At the HSE06+D3 level, BI₃ [P6₃/m] (at 4 GPa) shows a lattice parameter along the a axis of 6.555 Å, a lattice constant c of 6.569 Å, a crystallographic density D_x of 5.320 g cm⁻³, a ⟨d_NN⟩ of 2.093 Å, a minimum distance from B to its nearest neighbors of 2.093 Å and a longest center-to-vertex distance in the B coordination polyhedron of 2.093 Å. As measured, BI3 (P63/m) at ambient pressure has a = 6.997, c = 7.261 Å (diffraction) and a density of 3.96 g/cm³ (298 K).
According to r2SCAN+rVV10, SrAg₂SiSe₄ [I4̄2m] has a calculated bandgap energy of 0.42 eV.
At the PET-OMat-S (machine-learned potential) level, TaGa2 [P4/mmm] shows an average volume per atom of 20.9 Å^3/atom.
According to r2SCAN+rVV10, ordered Cd₀.₅Zn₀.₅Se₀.₂₅Te₀.₇₅ [P3m1] has a ΔE_f of -0.52 eV per atom.